Relaxed structures from a DFT study of interstitial Pd in Sb2Se3 (Pnma)

They can include metastable forms and reference structures, such as a clean host or a free molecule. Learned potentials proposed many of the starting structures, and made any amorphous part.

A periodic cell (PdSb24Se36, charge +3, atomic moments summing to 0.8 μB), relaxed in r2SCAN+rVV10:
61
Lattice="0 0 -11.609 0 -11.9659 0 -12.0115 0 0" pbc="T T T"
Sb -4.3 -4.798 -11.229
Sb -4.29 -8.821 -11.058
Sb -4.386 -0.783 -11.098
Se -10.379 -9.327 -10.911
Se -10.469 -5.136 -10.928
Se -10.492 -1.063 -10.936
Pd -8.457 -10.89 -10.325
Se -6.727 -4.89 -10.188
Se -6.806 -0.83 -9.965
Se -6.696 -8.842 -9.936
Sb -11.644 -3.131 -9.582
Sb -11.829 -11.139 -9.537
Sb -11.561 -7.12 -9.474
Se -3.494 -6.848 -9.355
Se -3.593 -2.834 -9.39
Se -3.454 -10.853 -9.298
Se -9.568 -11.106 -8.052
Se -9.397 -7.146 -7.991
Se -9.471 -3.116 -8.031
Sb -5.643 -6.844 -7.752
Sb -5.644 -10.837 -7.744
Sb -5.701 -2.918 -7.695
Se -0.573 -5.176 -7.4
Se -0.622 -9.085 -7.259
Se -0.644 -1.14 -7.278
Se -4.459 -8.796 -6.389
Se -4.433 -4.836 -6.405
Se -4.472 -0.922 -6.41
Sb -10.228 -5.136 -6.263
Sb -10.302 -1.265 -6.17
Sb -10.282 -9.063 -6.135
Sb -1.719 -11.104 -5.377
Se -7.491 -10.925 -5.255
Sb -1.719 -7.083 -5.347
Sb -1.745 -3.129 -5.278
Se -7.538 -6.866 -5.166
Se -7.551 -2.961 -5.165
Se -11.387 -11.107 -4.268
Se -11.33 -7.093 -4.314
Se -11.316 -3.142 -4.334
Sb -6.28 -8.887 -3.97
Sb -6.245 -0.953 -3.997
Sb -6.335 -4.921 -3.757
Se -2.503 -9.069 -3.573
Se -2.509 -1.151 -3.555
Se -2.456 -5.108 -3.506
Se -8.615 -8.841 -2.468
Se -8.589 -0.986 -2.458
Se -8.556 -4.907 -2.232
Sb -0.362 -9.095 -2.042
Sb -0.363 -1.085 -1.943
Sb -0.333 -5.098 -1.825
Se -5.312 -10.85 -1.652
Se -5.379 -6.913 -1.494
Se -5.396 -2.846 -1.462
Sb -7.783 -10.884 -1.153
Se -1.568 -11.058 -0.639
Se -1.489 -7.114 -0.565
Se -1.542 -3.076 -0.559
Sb -7.733 -6.848 -0.414
Sb -7.788 -2.949 -0.447

A periodic cell (PdSb48Se72, charge +3, atomic moments summing to 0.7 μB), relaxed in r2SCAN+rVV10:
121
Lattice="0 11.9659 11.609 0 11.9659 -11.609 -12.0115 0 11.609" pbc="T T T"
Se -0.65 10.897 -7.301
Se -0.605 14.899 -7.303
Sb -1.776 8.887 -5.335
Sb -1.75 12.889 -5.349
Sb -6.244 10.971 -4.094
Se -2.546 10.913 -3.567
Se -2.533 14.937 -3.583
Se -2.501 6.92 -3.544
Sb -0.356 2.89 -2.118
Sb -0.371 10.908 -1.951
Sb -0.36 14.897 -1.971
Sb -0.369 18.895 -1.951
Sb -0.34 6.88 -1.92
Se -5.293 13.026 -1.702
Se -5.396 9.076 -1.506
Se -5.382 16.947 -1.496
Sb -7.764 13.009 -1.221
Se -1.586 12.921 -0.659
Se -1.451 4.864 -0.619
Se -1.556 8.901 -0.612
Se -1.566 16.902 -0.625
Se -1.531 20.895 -0.628
Sb -7.768 8.948 -0.469
Sb -4.287 7.124 0.368
Sb -4.276 18.977 0.367
Sb -4.377 11.115 0.488
Sb -4.304 15.002 0.539
Se -10.466 10.947 0.642
Pd -8.424 13.03 1.221
Se -6.694 7.081 1.413
Se -6.803 11.077 1.576
Se -6.697 15.013 1.656
Sb -11.743 12.871 2.053
Se -3.483 5.093 2.194
Se -3.601 9.106 2.211
Se -3.51 16.973 2.244
Se -3.489 20.949 2.203
Se -3.492 13.001 2.305
Se -9.477 8.896 3.578
Se -9.495 12.881 3.55
Se -9.354 16.867 3.601
Sb -5.644 5.085 3.746
Sb -5.638 20.942 3.766
Sb -5.717 9.033 3.915
Sb -5.652 13.01 3.925
Sb -5.654 16.971 3.887
Se -0.552 6.845 4.137
Se -0.635 10.904 4.264
Se -0.651 14.9 4.302
Se -0.659 18.872 4.287
Se -4.494 3.068 5.098
Se -4.453 7.051 5.147
Se -4.496 22.964 5.103
Se -4.464 10.979 5.228
Se -4.446 15.01 5.229
Se -4.44 18.999 5.18
Sb -10.27 6.855 5.304
Sb -10.226 18.938 5.317
Sb -10.333 10.772 5.451
Sb -10.284 14.952 5.457
Sb -1.745 4.911 6.24
Sb -1.719 12.899 6.158
Sb -1.734 16.895 6.229
Se -7.493 1.023 6.274
Sb -1.735 8.934 6.273
Se -7.552 5.062 6.367
Se -7.529 12.989 6.438
Se -7.512 16.965 6.447
Se -7.546 20.927 6.368
Se -7.547 9.002 6.458
Se -11.34 16.907 7.242
Se -11.37 4.909 7.294
Se -11.352 8.909 7.268
Se -11.389 12.903 7.321
Sb -6.252 3.043 7.514
Sb -6.347 7.004 7.794
Sb -6.344 11.006 7.8
Sb -6.333 14.963 7.816
Sb -6.332 18.966 7.787
Se -2.514 6.914 8.04
Se -2.511 10.874 8.018
Se -2.526 14.869 8.016
Se -8.571 3.098 9.082
Se -8.573 22.906 9.097
Se -8.537 11.015 9.343
Se -8.528 14.98 9.336
Se -8.533 18.974 9.329
Se -8.528 7.007 9.359
Sb -0.355 10.911 9.601
Se -5.37 9.008 10.116
Se -5.354 13.005 10.107
Se -5.359 16.999 10.09
Se -1.526 12.886 10.943
Sb -7.748 12.995 11.144
Sb -7.752 16.966 11.136
Sb -7.735 5.094 11.179
Sb -7.765 9.04 11.154
Sb -4.251 11.025 12.018
Sb -4.238 15.049 12.017
Se -10.471 6.921 12.245
Se -10.496 10.945 12.184
Se -10.488 14.909 12.186
Se -10.474 18.896 12.222
Se -10.32 2.688 12.262
Se -6.679 6.971 13.036
Se -6.634 11.006 13.092
Se -6.624 15.016 13.082
Sb -11.674 16.898 13.546
Sb -11.662 8.943 13.567
Sb -11.678 12.924 13.553
Sb -11.63 20.881 13.608
Sb -11.522 4.948 13.743
Se -3.455 13.013 13.825
Se -9.458 8.95 15.102
Se -9.495 12.923 15.106
Se -9.492 16.868 15.118
Sb -5.679 13.019 15.285
Sb -10.249 10.914 16.897
Sb -10.263 14.885 16.938
Se -11.338 8.893 18.848
Se -11.375 12.888 18.868

A periodic cell (PdSb24Se36, charge +3, atomic moments summing to 0.7 μB), relaxed in r2SCAN+rVV10:
61
Lattice="0 0 -11.609 0 -11.9659 0 -12.0115 0 0" pbc="T T T"
Sb -4.316 -4.657 -11.245
Sb -4.265 -8.682 -11.082
Sb -4.379 -0.65 -11.116
Se -10.508 -5.222 -10.966
Se -10.584 -1.251 -10.99
Se -10.394 -9.361 -10.941
Pd -8.377 -10.71 -10.295
Se -6.738 -4.783 -10.178
Se -6.808 -0.695 -9.985
Se -6.659 -8.666 -9.925
Sb -11.809 -11.253 -9.596
Sb -11.759 -3.243 -9.648
Sb -11.593 -7.221 -9.519
Se -3.463 -6.731 -9.37
Se -3.611 -2.718 -9.403
Se -3.46 -10.737 -9.314
Se -9.552 -11.178 -8.108
Se -9.548 -3.215 -8.084
Se -9.428 -7.216 -8.024
Sb -5.612 -6.754 -7.786
Sb -5.648 -10.73 -7.749
Sb -5.729 -2.809 -7.709
Se -0.626 -5.262 -7.367
Se -0.643 -9.174 -7.293
Se -0.682 -1.206 -7.33
Se -4.458 -8.701 -6.393
Se -4.442 -4.709 -6.421
Se -4.486 -0.813 -6.43
Sb -10.263 -5.222 -6.291
Sb -10.3 -9.179 -6.188
Sb -10.338 -1.375 -6.228
Sb -1.732 -11.209 -5.387
Sb -1.701 -7.183 -5.387
Se -7.503 -10.827 -5.264
Sb -1.742 -3.235 -5.31
Se -7.545 -6.76 -5.188
Se -7.567 -2.845 -5.181
Se -11.306 -3.206 -4.355
Se -11.389 -11.193 -4.29
Se -11.325 -7.187 -4.315
Sb -6.3 -8.786 -3.971
Sb -6.245 -0.848 -4.012
Sb -6.346 -4.823 -3.78
Se -2.521 -9.166 -3.595
Se -2.521 -1.235 -3.582
Se -2.47 -5.19 -3.548
Se -8.629 -8.747 -2.471
Se -8.582 -0.872 -2.437
Se -8.559 -4.786 -2.235
Sb -0.366 -9.188 -2.109
Sb -0.347 -5.193 -1.87
Sb -0.374 -1.175 -1.949
Se -5.295 -10.731 -1.669
Se -5.375 -6.796 -1.522
Se -5.387 -2.734 -1.476
Sb -7.76 -10.764 -1.135
Se -1.564 -11.135 -0.652
Se -1.491 -7.206 -0.611
Se -1.583 -3.176 -0.602
Sb -7.783 -2.813 -0.456
Sb -7.725 -6.723 -0.421

A periodic cell (PdSb48Se72, charge +3, atomic moments summing to 0.8 μB), relaxed in r2SCAN+rVV10:
121
Lattice="0 11.9659 11.609 0 11.9659 -11.609 -12.0115 0 11.609" pbc="T T T"
Se -0.641 10.919 -7.276
Se -0.593 14.934 -7.297
Sb -1.764 8.913 -5.323
Sb -1.735 12.915 -5.33
Sb -6.218 11.009 -4.105
Se -2.538 10.947 -3.555
Se -2.508 14.975 -3.57
Se -2.516 6.976 -3.509
Sb -0.353 2.938 -2.089
Sb -0.36 6.929 -1.893
Sb -0.37 10.955 -1.943
Sb -0.34 14.935 -1.939
Sb -0.331 18.928 -1.913
Se -5.292 13.066 -1.688
Se -5.389 9.112 -1.475
Se -5.382 16.987 -1.484
Sb -7.761 13.046 -1.198
Se -1.464 4.904 -0.591
Se -1.571 8.964 -0.593
Se -1.591 12.973 -0.648
Se -1.55 16.942 -0.604
Se -1.518 20.912 -0.597
Sb -7.774 9.024 -0.454
Sb -4.296 7.188 0.391
Sb -4.288 18.992 0.372
Sb -4.369 11.15 0.496
Sb -4.294 15.035 0.566
Se -10.491 10.944 0.667
Pd -8.424 13.055 1.241
Se -6.7 7.112 1.44
Se -6.805 11.11 1.574
Se -6.693 15.057 1.669
Sb -11.746 12.896 2.082
Se -3.474 5.132 2.214
Se -3.605 9.153 2.23
Se -3.467 20.962 2.225
Se -3.491 13.04 2.325
Se -3.495 17.012 2.26
Se -9.475 8.914 3.597
Se -9.492 12.888 3.563
Se -9.352 16.907 3.591
Sb -5.633 5.125 3.769
Sb -5.623 20.975 3.767
Sb -5.721 9.074 3.949
Sb -5.655 13.049 3.945
Sb -5.64 17.011 3.891
Se -0.546 6.878 4.121
Se -0.652 10.958 4.283
Se -0.657 18.912 4.323
Se -0.672 14.954 4.352
Se -4.475 3.109 5.117
Se -4.484 22.981 5.131
Se -4.443 7.099 5.165
Se -4.46 11.022 5.243
Se -4.443 15.041 5.238
Se -4.438 19.017 5.205
Sb -10.27 6.899 5.335
Sb -10.224 18.982 5.313
Sb -10.321 10.804 5.476
Sb -10.263 14.997 5.45
Sb -1.719 12.945 6.185
Se -7.501 1.052 6.31
Sb -1.737 4.944 6.266
Sb -1.749 8.97 6.326
Sb -1.747 16.938 6.276
Se -7.547 5.092 6.386
Se -7.558 20.96 6.392
Se -7.544 9.028 6.478
Se -7.532 13.017 6.452
Se -7.518 17.008 6.465
Se -11.321 16.951 7.237
Se -11.382 4.961 7.338
Se -11.352 8.94 7.306
Se -11.368 12.942 7.326
Sb -6.243 3.074 7.529
Sb -6.337 7.028 7.818
Sb -6.352 11.034 7.826
Sb -6.35 14.998 7.838
Sb -6.331 19.008 7.786
Se -2.489 6.942 8.073
Se -2.504 10.902 8.057
Se -2.532 14.925 8.051
Se -8.569 3.136 9.1
Se -8.566 22.937 9.127
Se -8.531 7.04 9.37
Se -8.543 11.04 9.365
Se -8.535 15.004 9.371
Se -8.53 19.005 9.357
Sb -0.337 10.943 9.652
Se -5.374 9.031 10.124
Se -5.357 13.029 10.13
Se -5.363 17.024 10.123
Se -1.529 12.916 10.96
Sb -7.743 5.108 11.185
Sb -7.768 9.051 11.165
Sb -7.748 13.024 11.162
Sb -7.757 17.034 11.166
Sb -4.239 15.109 12.035
Sb -4.237 11.051 12.055
Se -10.508 11.005 12.203
Se -10.49 14.951 12.207
Se -10.471 18.919 12.247
Se -10.315 2.697 12.285
Se -10.488 6.976 12.257
Se -6.681 7 13.055
Se -6.615 11.019 13.136
Se -6.609 15.039 13.131
Sb -11.682 8.986 13.572
Sb -11.687 12.965 13.581
Sb -11.675 16.93 13.563
Sb -11.645 20.894 13.651
Sb -11.549 5.005 13.778
Se -3.428 13.029 13.851
Se -9.476 9.016 15.109
Se -9.508 12.984 15.13
Se -9.505 16.907 15.149
Sb -5.656 13.061 15.28
Sb -10.268 10.961 16.911
Sb -10.281 14.933 16.974
Se -11.329 8.923 18.844
Se -11.382 12.928 18.904

A periodic cell (PdSb24Se36, charge -1, atomic moments summing to 0.6 μB), relaxed in r2SCAN+rVV10:
61
Lattice="0 0 -11.609 0 -11.9659 0 -12.0115 0 0" pbc="T T T"
Sb -4.302 -8.955 -11.184
Sb -4.302 -4.978 -11.174
Sb -4.137 -0.987 -11.206
Se -10.493 -1.014 -11.075
Se -10.531 -9.024 -10.956
Se -10.535 -4.979 -10.955
Se -6.658 -1.014 -10.157
Se -6.66 -8.983 -10.086
Se -6.67 -4.978 -10.09
Sb -11.75 -11.031 -9.631
Sb -11.743 -2.95 -9.63
Sb -11.714 -6.993 -9.516
Se -3.471 -10.976 -9.367
Se -3.485 -6.975 -9.364
Se -3.498 -2.977 -9.358
Se -9.493 -11.062 -8.176
Se -9.439 -6.992 -8.178
Se -9.495 -2.934 -8.172
Sb -5.637 -10.964 -7.789
Sb -5.659 -6.951 -7.803
Sb -5.662 -2.942 -7.778
Se -0.59 -9.026 -7.446
Se -0.587 -4.946 -7.436
Se -0.632 -0.998 -7.27
Sb -10.212 -9.055 -6.384
Se -4.477 -8.957 -6.447
Sb -10.211 -4.956 -6.372
Se -4.48 -4.935 -6.448
Se -4.455 -0.97 -6.414
Sb -10.241 -1.015 -6.27
Sb -1.862 -6.953 -5.35
Sb -1.679 -10.923 -5.299
Sb -1.671 -2.988 -5.297
Se -7.536 -11.006 -5.179
Se -7.538 -7.013 -5.222
Se -7.536 -3.032 -5.167
Se -11.325 -6.998 -4.754
Se -11.271 -10.928 -4.383
Se -11.264 -3.043 -4.377
Sb -6.351 -8.993 -3.857
Sb -6.332 -5.032 -3.859
Sb -6.358 -1.031 -3.798
Se -2.463 -0.979 -3.572
Se -2.374 -8.884 -3.541
Se -2.361 -5.049 -3.541
Pd -10.331 -6.955 -2.503
Se -8.552 -8.965 -2.28
Se -8.531 -5.001 -2.278
Se -8.537 -1.005 -2.232
Sb -0.122 -8.765 -1.754
Sb -0.096 -5.125 -1.754
Sb -0.359 -0.946 -1.797
Se -5.38 -10.958 -1.506
Se -5.384 -6.982 -1.485
Se -5.374 -3.002 -1.508
Se -1.629 -10.982 -0.566
Sb -7.827 -6.99 -0.477
Se -1.589 -6.929 -0.522
Se -1.643 -2.828 -0.542
Sb -7.729 -11.051 -0.373
Sb -7.728 -2.936 -0.359

A periodic cell (PdSb24Se36, charge +4), relaxed in HSE06 with forces of up to 0.11 eV/Å left:
61
Lattice="0 0 -11.609 0 -11.9659 0 -12.0115 0 0" pbc="T T T"
Sb -4.342 -4.996 -11.272
Sb -4.395 -9.048 -11.079
Sb -4.435 -0.962 -11.091
Se -10.312 -9.265 -10.882
Se -10.46 -5.003 -10.907
Se -10.33 -0.747 -10.903
Pd -8.488 -10.997 -10.371
Se -6.736 -5.03 -10.221
Se -6.817 -9.065 -9.976
Se -6.836 -0.954 -9.967
Sb -11.784 -10.971 -9.454
Sb -11.48 -6.961 -9.434
Se -3.627 -7.047 -9.425
Sb -11.485 -3.021 -9.444
Se -3.649 -2.979 -9.433
Se -3.496 -10.998 -9.327
Se -9.542 -10.985 -8.03
Se -9.367 -2.958 -7.953
Se -9.36 -7.018 -7.943
Sb -5.623 -10.969 -7.734
Sb -5.664 -6.969 -7.718
Sb -5.675 -3.022 -7.706
Se -0.464 -4.996 -7.531
Se -0.592 -8.938 -7.254
Se -0.598 -1.023 -7.255
Se -4.436 -4.984 -6.464
Se -4.469 -8.916 -6.399
Se -4.474 -1.051 -6.405
Sb -10.191 -4.976 -6.26
Sb -10.294 -8.872 -6.097
Sb -10.295 -1.083 -6.111
Sb -1.685 -10.94 -5.417
Se -7.478 -11.045 -5.257
Sb -1.733 -6.95 -5.275
Sb -1.752 -2.964 -5.274
Se -7.532 -6.995 -5.146
Se -7.545 -3.095 -5.145
Se -11.342 -3.026 -4.361
Se -11.397 -10.971 -4.291
Se -11.326 -6.944 -4.35
Sb -6.285 -9.022 -3.989
Sb -6.283 -1.072 -3.991
Sb -6.365 -5.04 -3.739
Se -2.479 -8.925 -3.598
Se -2.504 -1.012 -3.596
Se -2.433 -4.977 -3.514
Se -8.6 -8.961 -2.484
Se -8.6 -1.099 -2.474
Se -8.551 -5.032 -2.23
Sb -0.387 -8.967 -1.987
Sb -0.41 -0.946 -1.985
Sb -0.36 -4.954 -1.804
Se -5.34 -11.005 -1.665
Se -5.434 -7.058 -1.476
Se -5.444 -2.989 -1.455
Sb -7.793 -11.012 -1.211
Se -1.589 -10.933 -0.666
Se -1.525 -2.923 -0.57
Se -1.489 -6.983 -0.549
Sb -7.771 -6.975 -0.429
Sb -7.798 -3.119 -0.428

A periodic cell (PdSb24Se36, charge +3, net moment 1 μB), relaxed in HSE06:
61
Lattice="0 0 -11.609 0 -11.9659 0 -12.0115 0 0" pbc="T T T"
Sb -4.315 -4.977 -11.262
Sb -4.34 -8.991 -11.068
Sb -4.404 -0.965 -11.098
Se -10.391 -9.225 -10.902
Se -10.468 -5.016 -10.911
Se -10.449 -0.872 -10.911
Pd -8.511 -10.994 -10.341
Se -6.71 -5.017 -10.211
Se -6.73 -9 -9.987
Se -6.788 -0.974 -9.992
Sb -11.795 -11 -9.495
Sb -11.522 -7.005 -9.48
Sb -11.554 -3.017 -9.508
Se -3.562 -6.992 -9.4
Se -3.615 -2.981 -9.42
Se -3.482 -10.986 -9.331
Se -9.566 -10.995 -8.043
Se -9.401 -7.026 -7.968
Se -9.431 -2.976 -7.983
Sb -5.622 -10.957 -7.77
Sb -5.636 -6.958 -7.736
Sb -5.66 -3.018 -7.714
Se -0.531 -5.023 -7.425
Se -0.608 -8.956 -7.249
Se -0.619 -1.02 -7.248
Se -4.471 -8.922 -6.408
Se -4.431 -4.971 -6.431
Se -4.482 -1.031 -6.415
Sb -10.229 -4.991 -6.267
Sb -10.302 -8.882 -6.118
Sb -10.306 -1.106 -6.137
Sb -1.699 -10.948 -5.386
Se -7.484 -11.038 -5.254
Sb -1.723 -6.943 -5.313
Sb -1.737 -2.983 -5.301
Se -7.538 -6.999 -5.148
Se -7.547 -3.081 -5.148
Se -11.337 -3.021 -4.355
Se -11.398 -10.976 -4.283
Se -11.331 -6.966 -4.345
Sb -6.292 -9.02 -3.982
Sb -6.286 -1.062 -3.986
Sb -6.372 -5.037 -3.749
Se -2.481 -8.928 -3.592
Se -2.498 -1.025 -3.591
Se -2.425 -4.981 -3.524
Se -8.577 -8.968 -2.444
Se -8.577 -1.077 -2.439
Se -8.54 -5.029 -2.213
Sb -0.386 -8.966 -1.992
Sb -0.399 -0.949 -1.979
Sb -0.35 -4.958 -1.825
Se -5.315 -10.988 -1.637
Se -5.411 -7.041 -1.473
Se -5.431 -2.982 -1.454
Sb -7.762 -11.005 -1.141
Se -1.583 -10.933 -0.664
Se -1.493 -6.972 -0.566
Se -1.518 -2.941 -0.573
Sb -7.739 -6.977 -0.402
Sb -7.782 -3.102 -0.415

A periodic cell (PdSb24Se36, charge +2), relaxed in HSE06:
61
Lattice="0 0 -11.609 0 -11.9659 0 -12.0115 0 0" pbc="T T T"
Sb -4.318 -4.633 -11.265
Sb -4.216 -8.633 -11.077
Sb -4.438 -0.632 -11.13
Se -10.626 -1.283 -10.96
Se -10.416 -9.386 -10.933
Se -10.506 -5.215 -10.948
Pd -8.442 -10.747 -10.273
Se -6.71 -4.778 -10.206
Se -6.546 -8.643 -9.974
Se -6.83 -0.707 -10.018
Sb -11.782 -11.28 -9.581
Sb -11.743 -3.265 -9.627
Sb -11.531 -7.227 -9.51
Se -3.439 -6.682 -9.385
Se -3.655 -2.703 -9.437
Se -3.477 -10.75 -9.344
Se -9.582 -11.174 -8.09
Se -9.578 -3.225 -8.055
Se -9.416 -7.221 -7.991
Sb -5.632 -10.72 -7.804
Sb -5.589 -6.763 -7.843
Sb -5.691 -2.807 -7.699
Se -0.646 -9.161 -7.272
Se -0.601 -5.265 -7.345
Se -0.656 -1.192 -7.304
Se -4.488 -8.718 -6.43
Se -4.445 -4.705 -6.416
Se -4.517 -0.799 -6.435
Sb -10.266 -5.235 -6.276
Sb -10.324 -9.184 -6.18
Sb -10.343 -1.388 -6.213
Sb -1.722 -11.198 -5.387
Sb -1.706 -7.173 -5.413
Se -7.507 -10.838 -5.265
Sb -1.731 -3.216 -5.307
Se -7.544 -6.796 -5.169
Se -7.565 -2.875 -5.17
Se -11.312 -3.2 -4.362
Se -11.403 -11.177 -4.304
Se -11.36 -7.191 -4.339
Sb -6.342 -8.816 -3.957
Sb -6.307 -0.855 -4.001
Sb -6.373 -4.849 -3.789
Se -2.525 -9.146 -3.627
Se -2.442 -5.162 -3.57
Se -2.504 -1.22 -3.597
Se -8.586 -8.778 -2.433
Se -8.567 -0.855 -2.409
Se -8.524 -4.825 -2.212
Sb -0.402 -9.166 -2.122
Sb -0.357 -5.163 -1.909
Sb -0.4 -1.153 -1.945
Se -5.31 -10.73 -1.64
Se -5.366 -6.806 -1.51
Se -5.419 -2.737 -1.475
Sb -7.752 -10.775 -1.072
Se -1.555 -11.113 -0.668
Se -1.46 -7.167 -0.635
Se -1.57 -3.17 -0.621
Sb -7.79 -2.845 -0.464
Sb -7.661 -6.734 -0.364

A periodic cell (PdSb24Se36, charge +1, net moment 1 μB), relaxed in HSE06:
61
Lattice="0 0 -11.609 0 -11.9659 0 -12.0115 0 0" pbc="T T T"
Sb -4.298 -4.687 -11.262
Sb -4.247 -8.686 -11.126
Sb -4.411 -0.694 -11.149
Se -10.492 -5.203 -10.958
Se -10.453 -9.287 -10.896
Se -10.574 -1.248 -10.929
Pd -8.346 -10.633 -10.167
Se -6.684 -4.802 -10.215
Se -6.559 -8.646 -9.979
Se -6.762 -0.773 -10.042
Sb -11.759 -11.244 -9.575
Sb -11.578 -7.213 -9.563
Sb -11.706 -3.242 -9.624
Se -3.482 -10.775 -9.371
Se -3.447 -6.733 -9.417
Se -3.574 -2.76 -9.45
Se -9.615 -11.174 -8.004
Se -9.482 -7.182 -7.988
Se -9.573 -3.21 -8.026
Sb -5.62 -10.747 -7.823
Sb -5.588 -6.781 -7.85
Sb -5.642 -2.809 -7.766
Se -0.656 -9.138 -7.26
Se -0.648 -5.191 -7.271
Se -0.661 -1.183 -7.278
Se -4.494 -0.811 -6.454
Se -4.481 -8.745 -6.447
Se -4.422 -4.733 -6.443
Sb -10.328 -9.193 -6.184
Sb -10.298 -5.22 -6.241
Sb -10.342 -1.34 -6.192
Sb -1.734 -11.181 -5.364
Sb -1.724 -7.164 -5.385
Se -7.514 -10.859 -5.254
Sb -1.741 -3.217 -5.327
Se -7.524 -6.81 -5.211
Se -7.534 -2.912 -5.217
Se -11.402 -11.159 -4.299
Se -11.389 -7.167 -4.304
Se -11.362 -3.181 -4.308
Sb -6.325 -0.885 -3.98
Sb -6.36 -8.835 -3.938
Sb -6.353 -4.865 -3.847
Se -2.522 -9.139 -3.594
Se -2.485 -5.147 -3.56
Se -2.51 -1.176 -3.575
Se -8.572 -0.937 -2.458
Se -8.59 -8.762 -2.447
Se -8.502 -4.837 -2.243
Sb -0.402 -9.131 -2.065
Sb -0.376 -5.136 -1.952
Sb -0.406 -1.131 -1.965
Se -5.36 -10.771 -1.65
Se -5.361 -6.831 -1.526
Se -5.396 -2.77 -1.5
Sb -7.821 -10.817 -1.035
Se -1.542 -11.091 -0.639
Se -1.487 -7.132 -0.629
Se -1.55 -3.14 -0.625
Sb -7.764 -2.842 -0.486
Sb -7.679 -6.751 -0.425

A periodic cell (PdSb24Se36), relaxed in HSE06:
61
Lattice="0 0 -11.609 0 -11.9659 0 -12.0115 0 0" pbc="T T T"
Sb -4.311 -8.958 -11.168
Sb -4.281 -4.978 -11.177
Sb -4.289 -0.989 -11.179
Se -10.54 -9.008 -10.96
Se -10.535 -5.019 -10.979
Se -10.528 -1.016 -10.979
Se -6.65 -8.98 -10.108
Se -6.652 -4.985 -10.12
Se -6.649 -1.001 -10.127
Sb -11.669 -11.012 -9.592
Sb -11.68 -6.984 -9.589
Sb -11.695 -3.013 -9.637
Se -3.511 -10.973 -9.395
Se -3.509 -6.963 -9.386
Se -3.502 -2.989 -9.379
Se -9.498 -11.009 -8.082
Se -9.496 -6.96 -8.094
Se -9.518 -3.002 -8.116
Sb -5.623 -10.944 -7.803
Sb -5.631 -6.942 -7.805
Sb -5.614 -2.962 -7.798
Se -0.623 -4.992 -7.319
Se -0.627 -0.988 -7.301
Se -0.58 -8.978 -7.213
Se -4.477 -8.941 -6.468
Se -4.485 -4.949 -6.446
Se -4.481 -0.973 -6.442
Sb -10.165 -8.976 -6.326
Sb -10.268 -4.947 -6.306
Sb -10.265 -1.058 -6.303
Sb -1.736 -2.981 -5.385
Sb -1.764 -10.933 -5.346
Sb -1.746 -6.977 -5.34
Se -7.505 -10.997 -5.179
Se -7.511 -7.026 -5.172
Se -7.559 -3.028 -5.156
Se -11.37 -2.999 -4.388
Se -11.425 -11.213 -4.306
Se -11.391 -6.774 -4.321
Sb -6.325 -9.009 -3.87
Sb -6.408 -5.015 -3.807
Sb -6.403 -1.038 -3.813
Pd -10.568 -9.022 -3.615
Se -2.481 -8.955 -3.577
Se -2.522 -4.952 -3.603
Se -2.52 -1.02 -3.604
Se -8.447 -8.987 -2.236
Se -8.531 -4.999 -2.22
Se -8.532 -1.004 -2.231
Sb -0.417 -4.927 -1.971
Sb -0.406 -1.001 -1.995
Sb -0.417 -8.937 -1.796
Se -5.4 -10.976 -1.466
Se -5.402 -6.974 -1.468
Se -5.408 -2.998 -1.496
Se -1.603 -11.028 -0.636
Se -1.622 -6.829 -0.591
Se -1.602 -2.966 -0.621
Sb -7.762 -11.018 -0.432
Sb -7.751 -6.966 -0.414
Sb -7.748 -3.007 -0.428

A periodic cell (PdSb24Se36, charge -1, net moment 1 μB), relaxed in HSE06:
61
Lattice="0 0 -11.609 0 -11.9659 0 -12.0115 0 0" pbc="T T T"
Sb -4.273 -4.906 -11.253
Sb -4.274 -1.046 -11.272
Se -10.408 -9.007 -11.1
Sb -4.083 -8.957 -11.074
Se -10.391 -4.971 -11.051
Se -10.382 -1.131 -11.075
Se -6.529 -8.97 -10.118
Se -6.595 -4.991 -10.131
Se -6.596 -0.987 -10.131
Sb -11.924 -10.807 -9.968
Sb -11.904 -7.189 -9.952
Sb -11.63 -3.03 -9.863
Se -3.492 -2.982 -9.413
Se -3.479 -10.992 -9.33
Se -3.467 -6.942 -9.33
Pd -1.734 -8.996 -9.195
Se -9.669 -10.918 -8.1
Se -9.652 -7.055 -8.099
Se -9.557 -3.004 -8.057
Sb -5.647 -10.92 -7.764
Sb -5.638 -6.954 -7.763
Sb -5.605 -2.957 -7.807
Se -0.711 -5.014 -7.244
Se -0.717 -0.939 -7.248
Se -0.667 -8.954 -6.929
Se -4.472 -0.963 -6.453
Se -4.473 -8.936 -6.427
Sb -10.311 -5.035 -6.366
Se -4.473 -4.943 -6.441
Sb -10.315 -0.993 -6.368
Sb -10.151 -8.998 -6.335
Sb -1.724 -2.956 -5.383
Sb -1.755 -10.988 -5.292
Sb -1.758 -6.891 -5.285
Se -7.538 -3.021 -5.168
Se -7.502 -11.007 -5.148
Se -7.511 -7.003 -5.144
Se -11.379 -2.986 -4.36
Se -11.423 -10.989 -4.219
Se -11.422 -6.933 -4.216
Sb -6.363 -9.004 -3.783
Sb -6.389 -5.004 -3.806
Sb -6.367 -1.039 -3.819
Se -2.549 -8.955 -3.505
Se -2.507 -4.895 -3.504
Se -2.506 -1.04 -3.503
Se -8.477 -8.98 -2.214
Sb -0.309 -8.952 -2.183
Se -8.497 -4.987 -2.202
Se -8.47 -1.013 -2.209
Sb -0.296 -4.917 -2.063
Sb -0.294 -1.029 -2.067
Se -5.334 -10.975 -1.512
Se -5.339 -6.971 -1.51
Se -5.376 -2.972 -1.434
Se -1.46 -10.972 -0.715
Se -1.461 -6.925 -0.701
Se -1.497 -2.968 -0.608
Sb -7.659 -10.986 -0.424
Sb -7.652 -7.007 -0.407
Sb -7.845 -3.011 -0.394
